We ran G0W0 from r2SCAN on MgHgCd in I4mm and found that its inelastic lifetime τ of 2 eV electrons in the G0W0 approximation is 11.0 fs, its G₀W₀ IMFP for 2 eV electrons is 14.7 nm, its G₀W₀ IMFP for 5 eV electrons is 3.8 nm, its G0W0 hole lifetime at 2 eV is 10.2 fs and its hole IMFP at 2 eV (G0W0) is 12.2 nm.

When monoclinic sodium trisulfide in #5 is calculated with DD-r2SCANH, the theoretical E_gap is 2.97 eV.

We ran HSE06 hybrid DFT on cubic Li12U3WN12 in #229 and found that its theoretical E_gap is 1.01 eV.

We ran Meep, on r2SCAN with the gap of HSE06 on monoclinic ordered Ga0.25Al0.75N in #8 and found that its WGP ER (λ = 193 nm) is 7.2 dB and its pass-axis transmittance of the wire grid at 193 nm is 56 %.

We ran r2SCAN meta-GGA on orthorhombic Sr2TiO3 in #71 and found that its highest magnetic moment on any atom is 0.25 Bohr magnetons, its μ0M is 0.00 T, its unsigned degree of spin polarisation at EF is 0.00 % and its ferromagnetic stabilization energy relative to the lowest competing magnetic order is -17 meV per magnetic atom.

When cubic MgSc3CO3 in #221 is calculated with r2SCAN meta-GGA, the lowest plasma energy ħω_p over all polarisations is 4.13 eV, the principal plasma energy ratio ħω_p,mid/ħω_p,max is 1, the flat-surface solar absorptance is 57 %, the light transmittance τv of a layer of thickness 200 nm under daylight illumination is 9 %, the plasmonic quality factor −ε1/ε2 at 555 nm is 0.00 and the R(555 nm) is 10 %.

When monoclinic AgCuCdO4 in #15 (temperature: 300) is calculated with Boltzmann equation in PET-MAD, on a structure that the potential relaxed and DFT didn't, the MLIP-BTE ⟨κ_lat⟩ at 300 K is 6.12 W/(m K), the maximum directional lattice thermal conductivity κ_lat at T = 300 K (BTE with MLIP force constants) is 6.54 W/(m K), the smallest eigenvalue of κ_lat (ML potential, phonon BTE, T = 300 K) is 5.45 W/(m K), the highest-to-lowest directional ratio of lattice thermal conductivity κl at 300 K obtained by solving the BTE with a machine learning potential (MLP) is 1.20, the mean lattice contribution to the thermal conductivity at 300 K with all elements monoisotopic (Boltzmann equation, machine-learnt potential) is 6.18 W/(m K) and the mean frequency-normalised phonon linewidth at 300 K from MLIP-based Boltzmann transport is 1.85 %.

When La2RhSi3 in P6/mmm is calculated with r2SCAN meta-GGA, the modulus of rigidity is 60 GPa and the Young's modulus is 150 GPa.

Experimentally, AlN (P63mc) has a volume of 10.43 Å³/atom (diffraction). We ran r2SCAN meta-GGA on AlN in P3m1 and found that its atomic volume is 10.4 Å3/atom.

We ran r2SCAN meta-GGA on tetragonal Sc4NbV3Ir8Sb8 in #81 and found that its net magnetization is 0.00 μB per atom.

When Ru3IrHgSb9Te3 in R3 is calculated with r2SCAN meta-GGA, the density is 8.79 g/cc and the E_coh is 3.61 eV atom⁻¹.

We ran r2SCAN+rVV10 on orthorhombic Zn3Sn2P4Te in #36 and found that its bulk modulus B is 70 GPa.

We ran r2SCAN+rVV10 on the (01-12) surface of SmBi8 in P-3m1 and found that its surface energy σ is 0.42 J m-2.

We ran r2SCAN meta-GGA on monoclinic tantalum oxynitride in #12 and found that its net magnetization is 0.00 μB per atom.

We ran r2SCAN+rVV10 on cubic La3BiO in #221 and found that its bulk modulus B is 77 GPa.

We ran r2SCAN+U on rhombohedral MnSi(BO3)2 in #148 and found that its density is 3.84 g/cc and its ΔE vs. competing phases is 59 meV/atom.

When rhombohedral LiAu2 in #166 is calculated with rev-vdW-DF2, the atomic volume is 16.2 Å3/atom.

We ran r2SCAN meta-GGA on the (0001) surface of In2TeO6 in P312 and found that its surface energy σ is 0.94 J m-2.

When a (210)-oriented surface of cubic Pt2Al in #225 is calculated with r2SCAN meta-GGA, the work function φ is 4.90 eV.

We ran r2SCAN meta-GGA on n = 3 Ruddlesden-Popper Ca4Ti3O10 (window: 50 100) and found that its frequency of the strongest IR mode between 50 and 100 cm⁻¹ is 55 cm^-1, its IIR of the most intense line in the range 50–100 cm⁻¹ is 2657 km/mol per formula unit, its ΣI_IR/V (50–100 cm⁻¹) is 23.54 km/mol per Å³, its relative contribution of the most intense infrared peak in the range 50–100 cm⁻¹ to the total intensity of the whole spectrum is 9 % and its frequency of the highest optical mode at q = 0 neglecting LO–TO splitting is 808 cm^-1.

We ran r2SCAN meta-GGA on cubic Ba4Pb3Ti4Nb4O24 in #215 and found that its E_f is -2.93 eV atom⁻¹.

When the (201) surface of LaPd4Ag in Cmmm is calculated with r2SCAN meta-GGA, the work function φ is 3.97 eV.

When monoclinic AlSiAsO5 in #12 is calculated with r2SCAN meta-GGA, the net magnetization is 0.00 μB per atom.

When KTlSe in Pbcm is calculated with r2SCAN+rVV10, the E_f is -0.90 eV atom⁻¹.

We ran HSE06 hybrid DFT on rhombohedral AcHO in #166 and found that its theoretical minimum direct band gap is 4.87 eV.

When tetragonal potassium uranate in #139 is calculated with HSE06, with r2SCAN's spin-orbit correction, the theoretical energy gap of the photodiode's absorbing layer is 3.42 eV.

When a (10-11)-oriented surface of rhombohedral CaAl3 in #166 is calculated with r2SCAN meta-GGA, the work function φ is 3.07 eV.

We ran r2SCAN meta-GGA on tetragonal MgGaAlO4 in #91 and found that its atomic volume is 9.6 Å3/atom.

Experimentally, Al2O3 (R-3c) has a thermal conductivity of 0.3 W/(cm K) (corundum, in the basal plane, 298 K). We ran HSE06 hybrid DFT on sapphire (aluminum oxide) (temperature: 300) and found that its HSE06 BTE lattice thermal conductivity κL in the best-conducting direction at 300 K is 38.11 W/(m K), its average isotopically pure lattice thermal conductivity at 300 K (BTE, HSE06) is 35.77 W/(m K), its HSE06-BTE ratio of four-phonon to total scattering for heat-conducting modes at T = 300 K is 3.0 %, its mean free path above which phonons carry half of the heat at 300 K (Boltzmann transport, HSE06) is 49.0 nm, its κL along a at 300 K (HSE06, BTE) is 34.53 W/(m K) and its lattice thermal conductivity along the b axis at 300 K from the Boltzmann transport equation with HSE06 is 34.53 W/(m K).

When (NO)(BF4) (Pnma) is measured, the density is 2.185 g/cm³ (orthorhombic). When (NO)(BF4) in Pnma is calculated with HSE06+D3, the theoretical minimum direct band gap is 4.85 eV, the density is 2.24 g/cc and the ΔE vs. competing phases is -71 meV/atom.

When triclinic In4Ge(PF6)4BrF in #1 is calculated with r2SCAN meta-GGA, the bulk modulus B is 10 GPa.

We ran G0W0 from r2SCAN on TlBa2F7 in P21/c and found that its theoretical lowest direct QP bandgap (G0W0, before subtracting the exciton binding energy) is 7.28 eV.